With PET-OMat-S (machine-learned potential), we obtain for FeCo2Te4 (C2/m) (remark: without LO-TO splitting) a highest Γ-point phonon frequency of 219 cm^-1.
Calculations on ThNi5 (P6/mmm) (+0.75% biaxial strain in the (0001) plane) with LDA yield a magnetic moment of 0.1 μ_B/atom.
With PBE, we obtain for Zr2Ni2ZnGe (Amm2) (+1% uniaxial strain along [010]) a volume per atom of 16 Å³/atom.
With rigid-ion Morse (force field), we obtain for anatase-type SnO2 a volume per atom of 13 Å³/atom. Experiment gives SnO2 (P42/mnm) a volume of 11.97 Å³/atom (diffraction).
Calculations on a freestanding sheet of HfS3 (+0.8% biaxial strain in its plane) with r²SCAN yield a valence band maximum below the vacuum level of 6.3 eV.
Calculations on InGa2AlS6 (R3) with PBE (remark: doubtful: it includes the strain energy of another functional's geometry) yield a formation energy per atom of -0.6 eV atom⁻¹.
With PBEsol, we obtain for Mg2FeVO6 (P4/mmm) a magnetic moment of 0.2 μ_B/atom.
Calculations on Ga2AsBr (R3m) (-1% biaxial strain in the (0001) plane) with rev-vdW-DF2 yield an a-axis length of 4.004 Å, a lattice parameter c of 24.10 Å, a crystal density of 4.381 g/cm3, an average nearest-neighbor distance ⟨d_NN⟩ of 2.554 Å, a shortest bond length from Br to its first coordination sphere of 2.754 Å and a d_max from Br to its first coordination shell of 2.754 Å.
Calculations on TeBr2 (P42/mnm) with rev-vdW-DF2 yield a conduction-band effective mass of 0.35 mₑ.
With revPBE, we obtain for Ge5SiN8 (F-43m) a theoretical electronic band gap of 2.0 eV.
Calculations on SiO2 (Ima2) (-0.8% biaxial strain in the (001) plane) with PET-MAD-S 1.6 (machine-learned potential) yield a volume per atom of 17 Å³/atom. Measurements on unstrained SiO2 (P3221) find a volume of 12.56 Å³/atom (diffraction).
Calculations on a sheet of Bi2Te3 (+2.25% biaxial strain in its plane) with LDA (remark: without LO-TO splitting) yield a highest Γ-point phonon frequency of 146 cm^-1.
With PBEsol, we obtain for beta-Ge3N4 (P6_3/m) (-3.6% biaxial strain in the (0001) plane) a lowest optical phonon frequency at Γ (imaginary shown as negative) of 80.52 cm^-1 and an average ε_∞ of 5.090.
Calculations on BaCaZr2O6 (P4/mmm) (at 12 GPa) with PET-OMat-S (machine-learned potential) yield a volume per atom of 14 Å³/atom.
With PBE+D3(BJ), we obtain for AlB7N8 (Cm) (at 1 GPa) a theoretical electronic band gap of 1.6 eV.
Calculations on ordered W0.5Mo0.5Si2 (Cmme) (+1% biaxial strain in the (010) plane) with PBEsol yield a volume per atom of 14 Å³/atom.
Calculations on HfTi2SiO8 (Pmmm) with PBE yield a hole effective mass (harmonic mean over directions) of 2.365 mₑ.
With PET-OMat-S (machine-learned potential), we obtain for Ga6As3PSb2 (P1) a volume per atom of 25 Å³/atom.
Calculations on La2YAl3O9 (P4/mmm) with r²SCAN yield a conduction-band effective mass of 0.54 mₑ.
Calculations on ordered Sc0.75Al0.25N (R-3m) (+1.5% biaxial strain in the (10-10) plane) with PBEsol yield a volume per atom of 11 Å³/atom.
Calculations on BaSr2Hf3O9 (Cmmm) with MACE-MPA-0 (machine-learned potential) yield a lowest optical phonon frequency at Γ (imaginary shown as negative) of -68.66 cm^-1.
Calculations on Cs2MoZnF6 (Fm-3m) with HSE06 yield a magnetic moment of 0.2 μ_B/atom.
Calculations on ordered HgS0.5Se0.5 (Cm) with Stillinger-Weber (force field) yield a lowest optical phonon frequency at Γ (imaginary shown as negative) of 48.65 cm^-1.
Calculations on ScNbO4 (Cmmm) (+2.4% biaxial strain in the (010) plane, other dimensions held) with PBEsol yield a theoretical electronic band gap of 1.9 eV. As measured, ScNbO4 (P2/c) has an optical gap of 4.8 eV (from a fit with excitons, not a Tauc plot, at room temperature, by diffuse reflectance, on a powder).